We ran rev-vdW-DF2 on tetragonal LaAgIn5 in P4/mmm, No. 123 (remark: doubtful: it includes the strain energy of another functional's geometry) and found that its enthalpy of formation is -0.29 eV/atom. We ran PBEsol on orthorhombic ordered Nb3In0.25Al0.75 in Pmmm, No. 47 (-0.75% [010] uniaxial strain) and found that its volume is 17.2 A^3/atom. We ran EAM (force field) on cubic Fe4PtPd in F-43m, No. 216 (remark: without LO-TO splitting) and found that its highest optical phonon frequency at Γ is 483 cm^-1. We ran SevenNet-l3i5 (machine-learned potential) on SnGeP2 in I-42d (remark: doubtful: it relaxed to a cell whose proportions differ from the given one's by over 8%) and found that its lowest q = 0 optical phonon frequency ν_opt (minus sign if imaginary) is -28.80 cm^-1. When C9H11NO3 in P1 is calculated with r2SCAN+rVV10 (remark: doubtful), the direction-averaged hole mass mh (harmonic mean) is 7.167 m₀. We ran r2SCAN on cubic silver tetracyanoborate (AgBC4N4) in P-43m, No. 215 (+1.6% (001) biaxial strain) and found that its strong-absorption onset (α = 10 μm⁻¹) is 4.572 eV, its R(589 nm) is 6.569 %, its refractive index at 589 nm is 1.689, its extinction coefficient at 589 nm is 0.000, its refractive index at 193 nm is 1.605 and its extinction coefficient at 193 nm is 0.006. We ran RPA@PBEsol on Hf2CrMn in Fm-3m (remark: doubtful: it includes the strain energy of another functional's geometry) and found that its enthalpy of formation is -0.02 eV/atom. When MgCu2SiSe4 in Pmn21 (+1.5% biaxial strain in the (010) plane) is calculated with mBJ, the calculated direct band gap is 1.569 eV. We ran optB88-vdW on tetragonal GaSnBi in I4mm, No. 107 (+1% (100) biaxial strain) and found that its density of electronic states g(E) within roughly 0.2 eV on either side of the Fermi level is 0.527 states/eV per atom and its mean magnitude of the group velocity on the Fermi surface is 10.54 10⁵ m/s. When tetragonal FeRu2Rh in I-4m2, No. 119 is calculated with PBEsol (remark: not the ground state), the lowest q = 0 optical phonon frequency ν_opt (minus sign if imaginary) is 145.0 cm^-1. When trigonal Eu2H3F in P-3m1, No. 164 is calculated with r2SCAN, the density of electronic states g(E) within roughly 0.2 eV on either side of the Fermi level is 0.072 states/eV per atom, the near-EF spin polarization is 100 % and the maximum spin magnetic moment on a single atom is 6.559 μ_B. We ran PET-MAD-S 1.6 (machine-learned potential) on cubic Zr7AlN2 in Fm-3m, No. 225 and found that its enthalpy of formation is -0.96 eV/atom. We ran MS-B86bl on tetragonal ordered In0.75Al0.25Sb in P4/mmm, No. 123 (remark: doubtful) and found that its density of electronic states g(E) within roughly 0.2 eV on either side of the Fermi level is 0.520 states/eV per atom. When rhombohedral MgNi2TaO6 in R3, No. 146 is calculated with RPA@r2SCAN, the enthalpy of formation is -2.08 eV/atom. When TiAg in P4/mmm is calculated with r2SCAN, the volume is 16.8 A^3/atom. Measurements on it find a volume of 17.17 Å³/atom (diffraction). When monoclinic ordered Ga0.75Al0.25P in Cm, No. 8 is calculated with r2SCAN, the volume is 20.3 A^3/atom. When trigonal Ti3S4Te2 in P3m1, No. 156 is calculated with rev-vdW-DF2, the volume is 21.4 A^3/atom. When fluorite-type platinum dialuminide (+1% [111] uniaxial strain) is calculated with r2SCAN, the density of electronic states g(E) within roughly 0.2 eV on either side of the Fermi level is 0.378 states/eV per atom, the mean magnitude of the group velocity on the Fermi surface is 10.35 10⁵ m/s, the E(ε) − E(0) is 0.879 meV per atom and the uniaxial normal stress (compression negative) is 1.490 GPa. We ran r2SCAN on triclinic ordered CrSb0.25P1.75 in P1, No. 1 (P = 20 GPa) and found that its density of electronic states g(E) within roughly 0.4 eV on either side of the Fermi level is 0.304 states/eV per atom. We ran HSE06 on BaNiPb2 in Cmcm (remark: without LO-TO splitting) and found that its highest optical phonon frequency at Γ is 167 cm^-1. We ran AK13 on monoclinic C4H5N2O3P in P2_1/c, No. 14 (P = 4 GPa) (remark: doubtful) and found that its direction-averaged hole mass mh (harmonic mean) is 4.287 m₀. When hexagonal Ta2MoS4Se2 in P-6m2, No. 187 (+3% (0001) biaxial strain) is calculated with r2SCAN+rVV10, the R(589 nm) is 31.95 %, the refractive index at 589 nm is 3.515, the extinction coefficient at 589 nm is 0.525, the refractive index at 193 nm is 1.831 and the extinction coefficient at 193 nm is 1.833. We ran HSE06 on Ca3Ga2O6 in I4/mmm (-2% uniaxial strain along [100]) and found that its R(589 nm) is 9.293 %, its refractive index at 589 nm is 1.877, its extinction coefficient at 589 nm is 0.000, its refractive index at 193 nm is 2.181 and its extinction coefficient at 193 nm is 0.231. When orthorhombic ordered Sn0.5Si0.5C in Pmm2, No. 25 is calculated with vdW-DF, the density of electronic states g(E) within roughly 0.2 eV on either side of the Fermi level is 0.314 states/eV per atom and the mean magnitude of the group velocity on the Fermi surface is 6.226 10⁵ m/s.